{"formula": "In5GaSe3S3", "sg": "Cm", "xc": "r²SCAN+D3(BJ)-ATM", "harmonic mean of the directional hole effective masses [m_e]": 0.318}
{"formula": "In2NTi2", "sg": "R-3m, No. 166", "xc": "r²SCAN+rVV10", "remark": "doubtful: it includes the strain energy of another functional's geometry", "formation energy [eV per atom]": -0.98}
{"formula": "MoPt5", "sg": "Cmmm, No. 65", "xc": "EAM (force field)", "remark": "without LO-TO splitting", "ω_max(Γ) [cm⁻¹]": 177}
{"formula": "GaHf2N(11-20) surface", "sg": "R-3m, No. 166", "case": "9.5 Å thick film", "xc": "HSE06", "theoretical band-gap energy [eV]": 0.00}
{"formula": "In2La2NiPt3", "sg": "P3m1, No. 156", "case": "neutral indium antisite on the nickel site (In_Ni), 32-atom cell, chemical potentials of the pure elements", "xc": "r²SCAN+rVV10", "remark": "doubtful", "ΔEf [eV]": -0.15}
{"formula": "Sr2As", "sg": "I4/mmm", "case": "neutral As interstitial, 30-atom cell, As-rich", "xc": "r²SCAN+D3(BJ)", "remark": "doubtful: it includes the strain energy of another functional's geometry", "ΔEf [eV]": -1.24}
{"formula": "Ag2SiTe3", "sg": "Cm", "case": "Au substituting for Ag, 1 in 12", "xc": "HSE06", "theoretical largest energy gap near the Fermi level [eV]": 1.185, "theoretical gap between the highest occupied and lowest unoccupied levels [eV]": 1.185}
{"formula": "Fe2Pd8Sb", "sg": "C2/m, No. 12", "xc": "HSE06", "remark": "doubtful: it includes the strain energy of another functional's geometry", "formation energy [eV per atom]": -0.44}
{"formula": "Cu2Se4ZnZr", "sg": "I-42m, No. 121", "xc": "PBEsol", "strong-absorption edge at α = 10 × 10⁴ cm⁻¹ [eV]": 1.737, "reflectance R at λ = 589 nm [%]": 43.46, "n(589 nm)": 4.255, "extinction coefficient at 589 nm": 1.578, "n(193 nm)": 1.971, "extinction coefficient at 193 nm": 1.667}
{"formula": "CdK2P2Rb2", "sg": "R-3m, No. 166", "case": "strontium on the rubidium site (Sr_Rb), 1 of 8 replaced", "xc": "HSE06", "substitution energy [eV]": -0.33}
{"formula": "Au4RuSc5(101) surface", "sg": "P4/mmm, No. 123", "case": "12.9 Å thick film", "xc": "SG4", "work function φ [eV]": 3.53}
{"formula": "As3SSc8Te4", "sg": "R-3m, No. 166", "xc": "HSE06", "density of states N(E) averaged over approximately EF ± 0.4 eV [states/eV per atom]": 0.370}
{"formula": "AsRhTi", "sg": "P31m, No. 157", "case": "neutral rhodium vacancy (V_Rh), 27 atoms/cell", "xc": "rev-vdW-DF2", "density of states N(E) averaged over approximately EF ± 0.4 eV [states/eV per atom]": 0.788}
{"formula": "CsHSe", "sg": "R3m, No. 160", "case": "antimony on the selenium site (Sb_Se), 1 of 16 replaced", "xc": "mBEEF", "total magnetic moment per cell [μB]": 1.007}
{"formula": "ordered K0.5Na0.5LiS", "sg": "P4mm, No. 99", "case": "neutral lithium vacancy (V_Li), 24 atoms/cell", "xc": "PBEsol", "total magnetic moment per cell [μB]": 1, "highest spin moment of any atom [μB]": 0.184}
{"formula": "GaGe3C3N", "sg": "Pm", "xc": "r2SCAN", "bulk modulus K [GPa]": 190}
{"formula": "MoGe5N8", "sg": "Pmma", "case": "close pair", "xc": "HISS", "remark": "doubtful", "total magnetic moment per cell [μB]": 2, "highest spin moment of any atom [μB]": 0.697}
{"formula": "In4Al3Sb7", "sg": "Imm2", "case": "Cd substituting for In (site 2 of 2), 1 in 8", "xc": "PET-OMAD-S (machine-learned potential)", "substitution energy [eV]": 0.46}
{"formula": "Pt4GaSn", "sg": "P4/mmm", "case": "neutral Pt-on-Sn antisite, 24-atom cell", "xc": "SCAN", "density of states N(E) averaged over approximately EF ± 0.4 eV [states/eV per atom]": 0.482}
{"formula": "fergusonite LaNbO4", "case": "lead on the niobium site (Pb_Nb), 1 of 4 replaced", "xc": "mTASK", "total magnetic moment per cell [μB]": 1, "highest spin moment of any atom [μB]": 0.198}
{"formula": "Sc4C2SbTe", "sg": "P-6m2", "case": "(11-20) surface, 6.9 Å film", "xc": "HSE06", "remark": "doubtful: it includes the strain energy of another functional's geometry", "surface formation energy [J/m^2]": 1.08}
{"formula": "Hf4MoC5", "sg": "R-3m", "case": "neutral C vacancy (site 2 of 3), 30-atom cell", "xc": "TM", "density of states N(E) averaged over approximately EF ± 0.4 eV [states/eV per atom]": 0.292}
{"formula": "BCo2", "sg": "I4/mcm, No. 140", "xc": "PBEsol+SOC", "density of states N(E) averaged over approximately EF ± 0.4 eV [states/eV per atom]": 1.060, "highest spin moment of any atom [μB]": 0.995, "magnitude of the largest atomic orbital magnetic moment [μB]": 0.036, "experiment": "ordered moment = 0.8 μB (tetragonal CuAl2-type, for Co)"}
{"formula": "ordered Cd0.25Zn0.75O(100) surface", "sg": "I-42m, No. 121", "case": "11.7 Å thick film", "xc": "HSEsol", "VBM depth below vacuum [eV]": 7.28}